Computed values

| Crystal | Space group | System | expt. | Theory | Remark | Result |
|---|---|---|---|---|---|---|
| FePdP | P4/nmm | (100) surface, 7.2 Å film | - | MGGAC | - | magnetic moment per atom 0.81 μB/atom |
| YTaIr₂Sb₂ | Pmn2₁, No. 31 | (100)-oriented surface, 11.2 Å film | - | DFT-HSE06 | - | electron affinity (EA) 3.77 eV |
| Zr₂PtPdCu₂In₂ | P4̄m2, No. 115 | - | - | DFT-r2SCAN | - | cell parameter a 4.587 Å; lattice parameter c 6.532 Å |
| VSn2Se6 | C2/m | sheet, 2 layers | - | r2SCAN+D3(BJ) | - | mean nearest-neighbour distance 2.594 Å; thickness between the outermost atoms 9.478 Å; average spacing between adjacent layers 6.082 Å |
| CrSnO4 | I-4m2 | - | - | BEEF-vdW | - | N(E) within ~0.2 eV of EF 0.235 states/eV per atom; DOS spin polarization near EF 100 %; maximum atom-resolved spin moment 2.055 μB |
| CuIn₅S₄Se₄ | P4̄2m, No. 111 | neutral indium monovacancy (next to 2 S and 2 Se), 28-atom cell | CuIn5S4Se4 (phase not stated): band gap = 1.3 eV (film, spray-pyrolysed) | DFT-r2SCAN | - | calculated widest band gap in the vicinity of the Fermi level 0.634 eV; calculated HOMO-LUMO gap 0.000 eV |
| Cu₂Ga₂S₃Te | C2, No. 5 | - | - | DFT-HSE06 | - | calculated widest band gap in the vicinity of the Fermi level 1.788 eV; calculated HOMO-LUMO gap 1.788 eV |
| Ca₃MgAg₂ | P4/mmm, No. 123 | neutral magnesium monovacancy, 24-atom cell | - | DFT-r2SCAN | - | mean radial shift ⟨Δr⟩ of the defect's first neighbours (negative if inward) -0.003 Å; largest atomic shift in the host crystal 0.043 Å |
| Sr₂MgGa₃Sn₄ | C222, No. 21 | neutral tin monovacancy (site 3 of 3), 30-atom cell, from the pure elements | - | MS0 | doubtful: it includes the strain energy of another functional's geometry | formation energy 0.73 eV |
| ZrNb3C3 | R3m | - | - | DFT-HSE06 | - | N(E) within ~0.2 eV of EF 0.601 states/eV per atom |
| Tl₃TiOF₅ | P1, No. 1 | substitutional zirconium impurity at the titanium site, 1 in 4 | - | SevenNet-0 (machine-learned potential) | - | energy of substitution -0.71 eV |
| Ag2SnS2Te | Cmc21 | - | - | GAM | - | calculated smallest valence-to-conduction band gap at the same k-point 0.672 eV |
| Ti₂Ir₂SiGe | P6̄m2, No. 187 | - | - | DFT (LDA) | - | volume per atom 14.1 Å³/atom |
| Ru₁₀SiGe | C2/m, No. 12 | - | - | DFT-r2SCAN | - | volume per atom 13.6 Å³/atom |
| Sn₂BiSbSe₅ | Cm, No. 8 | neutral selenium monovacancy (site 4 of 5), 36-atom cell | - | DFT-r2SCAN | - | calculated HOMO-LUMO gap 0.000 eV |
| L21 MnCu₂Al | - | (110)-oriented surface, 4.1 Å film | bulk MnCu2Al (Heusler, Fm-3m): band gap = 0 eV (metallic, no gap) | DFT-HSE06 | - | calculated bandgap 0.00 eV |
| YPo | Fm3̄m, No. 225 | (101̄0)-oriented surface, 6.3 Å film | - | DFT-HSE06 | - | calculated bandgap 0.00 eV |
| BeInAlSe₄ | I4̄, No. 82 | - | - | DFT-HSE06 | - | calculated widest band gap in the vicinity of the Fermi level 2.544 eV; calculated HOMO-LUMO gap 2.544 eV |
| Ti₅Co₄Pd | P4/mmm, No. 123 | neutral titanium monovacancy (site 3 of 3), 40-atom cell, from the pure elements | - | DFT-PBEsol | - | formation energy 2.10 eV |
| Ca₃Ni₂Sn₄ | C2/m, No. 12 | - | - | DFT-r2SCAN | - | N(E) within ~0.4 eV of EF 0.505 states/eV per atom |
| Mg2HgZnTe4 | Pm | neutral Mg interstitial, 32-atom cell, from the pure elements | - | r2SCAN-L | doubtful: it includes the strain energy of another functional's geometry | formation energy -0.40 eV |
| SrMg₂I₆ | - | substitutional bromine impurity at the iodine site (next to 2 Mg and 1 Sr) in a sheet, 1 in 18 | - | SCAN | - | IP 6.84 eV |
| KCuHfS₃ | Cmcm, No. 63 | neutral antisite hafnium on the copper sublattice, 36-atom cell | undoped KCuHfS3 (Cmcm): band gap = 1.7 eV (powder, diffuse reflectance) | DFT-r2SCAN | - | calculated widest band gap in the vicinity of the Fermi level 1.090 eV; calculated HOMO-LUMO gap 0.000 eV |
| Ba₂Pd₃AgIn₄ | C222, No. 21 | substitutional cadmium impurity at the indium site (site 2 of 3), 1 in 12 | - | DFT-r2SCAN | - | cell parameter a 6.943 Å; lattice constant b 6.924 Å; lattice parameter c 10.50 Å; mean distance between the dopant and its 4 nearest neighbours 2.792 Å; lattice volume change on a per-atom basis -0.049 % |